1. HfVTe4 (P2/m), sheet, 2 layers: rev-vdW-DF2 net magnetic moment μ 0.23 μ_B/atom
2. trigonal NbTaC (P3m1, trigonal): PET-OMAD-S (machine-learned potential) bulk modulus B$_{0}$ 210 GPa
3. tetragonal Zr$_{2}$Cu (110) surface (I4/mmm, tetragonal), film 11.3 angstroms in thickness: PBEsol calculated E$_{g}$ 0.00 eV [lab value: bulk Zr2Cu (I4/mmm): band gap 0 eV (a metal, no gap)]
4. TiNiGe (Pnma): r2SCAN cell volume per atom 13.7 Å^3/atom
5. rhombohedral Zn$_{2}$SeTe (11$\bar{2}$0) surface (R3m, rhombohedral), film 6.3 angstroms in thickness: PET-MAD-S 1.6+D3(BJ) (machine-learned potential) surface energy per unit area 0.52 J/m²
6. SnS$_{2}$, point defect Se$_\text{S}$ in a sheet, substitution level 1/24: PBEsol calculated largest energy gap near the Fermi level 1.452 eV, calculated E$_{LUMO}$ − E$_{HOMO}$ 1.452 eV
7. cubic AlFe$_{3}$ (110) surface (Fm$\bar{3}$m, cubic), film 8.0 angstroms in thickness: LDA net magnetic moment μ 1.57 μ_B/atom
8. NaSn2As2 (C2/m): r2SCAN cell volume per atom 26.0 Å^3/atom [lab value: NaSn2As2 (R-3m): volume 25.55 Å³/atom (diffraction)]
9. HfSe$_{2}$, point defect V$_\text{Se}^{0}$ in a sheet, 36-atom supercell: PBEsol (remark: doubtful) net spin magnetization integrated over the cell 0.470 μB, max. atomic spin moment m$_{s}$ 0.028 μB
10. monoclinic PtSn$_{2}$S$_{2}$Se$_{4}$ (Cm, monoclinic): PBE+D3(BJ) (remark: doubtful: the gap is so narrow that the bands may be inverted) direction-averaged hole mass m$_{h}$ (harmonic mean) 0.470 m₀
11. tetragonal Zn$_{4}$GeSiO$_{8}$ (I$\bar{4}$, tetragonal), point defect Si$_\text{i}^{0}$, supercell size: 28 atoms, reference: pure elements: vdW-DF2 (remark: doubtful: it includes the strain energy of another functional's geometry) defect formation enthalpy ΔH$_{f}$ 2.57 eV
12. trigonal TiZrHfN$_{3}$ (P3m1, trigonal), point defect V$_\text{Hf}^{0}$, supercell size: 24 atoms, reference: pure elements: PBEsol defect formation enthalpy ΔH$_{f}$ 3.26 eV
13. monoclinic Al$_{6}$ZnSiN$_{8}$ (Pm, monoclinic): r2SCAN0 calculated largest energy gap near the Fermi level 5.844 eV, calculated E$_{LUMO}$ − E$_{HOMO}$ 5.844 eV
14. monoclinic KSbS$_{2}$ (C2/c, monoclinic): PET-OMAD-S (machine-learned potential) cell volume per atom 28.6 Å^3/atom
15. rutile VO$_{2}$ (100) surface, film 11.3 angstroms in thickness: PBE average DOS within approximately ±0.2 eV of the Fermi level 0.429 states/eV per atom, spin polarisation of the electronic states near the Fermi level 98.09 %, max. atomic spin moment m$_{s}$ 1.260 μB
16. rhombohedral SnZn$_{2}$GeO$_{6}$ (R3, rhombohedral), point defect Ge$_\text{Zn}^{0}$ (site 1 of 2), 40-atom supercell: PBE avg. 1NN radial relaxation around the defect (+ outward, − inward) 0.150 Å, maximum host-atom displacement 0.152 Å
17. rhombohedral Sn$_{4}$Pb$_{4}$S$_{4}$TeSe$_{3}$ (R3m, rhombohedral): PET-OMat-S (machine-learned potential) enthalpy of formation -0.46 eV/atom
18. GaN, (001) slab, ~8 Å thick, outermost Ga replaced by Ti: RPBE E$_{vac}$ − E$_{F}$ 2.16 eV
19. hexagonal CdMgSe$_{2}$ (10$\bar{1}$0) surface (P6$_{3}$mc, hexagonal), film 11.2 angstroms in thickness: RPBE ionisation energy 5.66 eV
20. rhombohedral Ga$_{4}$PAs$_{3}$ (R3m, rhombohedral), point defect V$_\text{P}^{0}$, supercell size: 32 atoms, reference: pure elements: LDA (remark: doubtful: it includes the strain energy of another functional's geometry) defect formation enthalpy ΔH$_{f}$ 3.14 eV
21. Na2AgIn3S6 (C2/m): PET-OMat-S (machine-learned potential) enthalpy of formation -0.71 eV/atom
22. hexagonal Al$_{2}$CO (11$\bar{2}$0) surface (P$\bar{6}$m2, hexagonal), film 5.2 angstroms in thickness: r2SCAN surface energy per unit area 1.47 J/m²
23. hexagonal AlInO$_{3}$ (P6$_{3}$/mmc, hexagonal), point defect Mg$_\text{Al}$, substitution level 1/6: PBE+D3(BJ) (remark: doubtful: it includes the strain energy of another functional's geometry) ΔE$_{sub}$ 2.56 eV
24. hexagonal Sn$_{2}$Ag$_{2}$Co (11$\bar{2}$0) surface (P$\bar{6}$m2, hexagonal), film 4.4 angstroms in thickness: PBEsol average DOS within approximately ±0.2 eV of the Fermi level 0.922 states/eV per atom, spin polarisation of the electronic states near the Fermi level -35.35 %, max. atomic spin moment m$_{s}$ 0.937 μB